When Ti2AgC [P4/nmm] is calculated with r²SCAN, the density is 6.41 g cm⁻³, the cohesion energy is 5.46 eV atom⁻¹ and the total DOS at the Fermi energy is 0.50 per eV per atom.
We ran r²SCAN on CrTi$_4$N$_5$ [#12] and found that its B$_0$ is 288 GPa.
When La$_2$Sc$_2$Sn$_2$O [#139] is calculated with r²SCAN, the largest atomic magnetic moment is 0.19 Bohr magnetons, the μ$_{0M}$ is 0.12 T, the abs(P(E$_F$)) is 34 % and the magnetic energy difference ΔE = E$_{other}$ − E$_{FM}$ (lowest-energy other order) is 11 meV per magnetic atom.
When MgV$_2$Si$_4$O$_{10}$(OH)F [#2] is calculated with r2SCAN+U, the formation energy from the elements is -2.85 eV atom⁻¹.
We ran PET-MAD on the (10$\bar{1}$0) V$_4$P$_3$S surface [#194] and found that its MLIP molecular adsorption energy of H$_2$ (MLIP-relaxed structures) is -0.19 eV.
When tin monosulfide [#40] is calculated with HSE06, the calculated energy band gap is 0.70 eV. In experiments on SnS (Pnma), the band gap is 1.08 eV (300 K, optical absorption).
When rock salt strontium oxide is calculated with r²SCAN, the calculated energy band gap is 3.80 eV. In experiments on it, the band gap is 5.7 eV.
We ran r2SCAN+rVV10 on KTh2Ga2Sn2N2 [R-3m] and found that its formation energy from the elements is -0.85 eV atom⁻¹.
When the (101) surface of Li4Cu2AsP [Pmn21] is calculated with r²SCAN, the E$_{surf}$ is 0.50 J m⁻².
We ran r2SCAN+rVV10 on TlTa7Mo2N10 [P-6m2] and found that its elastic shear modulus is 147 GPa and its tensile modulus is 373 GPa.
When KNi$_2$AlO$_6$ [#162] is calculated with r2SCAN+U, the formation energy from the elements is -1.66 eV atom⁻¹.
When strontium aluminate [#62] is calculated with HSE06, the calculated min. direct gap is 6.25 eV and the calculated band gap in the presence of spin-orbit coupling is 6.25 eV. In experiments on SrAl2O4 (P21), the band gap is 6.5 eV and the optical gap is 6.5 eV (onset of fundamental absorption in VUV spectra).
When a neutral vacancy on the N sublattice (V$_{N}$) in Li$_{28}$Zr$_{17}$N$_{32}$ [#8] (nitrogen-rich environment) is calculated with r²SCAN, the formation energy E$_f$ is 3.64 eV.
When CsB$_4$O$_6$ [#167] is calculated with r²SCAN, the calculated energy band gap is 3.26 eV.
We ran r²SCAN on Pr$_3$Sm$_2$Ge$_3$ [#193] (remark: 4f moments left out; the magnetic order is undecided) and found that its magnetization M is 0.10 μB/atom.
We ran r2SCAN+D4 on the (1-10) surface of LiC32O4N2H33 [P1] and found that its E$_{surf}$ is 0.11 J m⁻².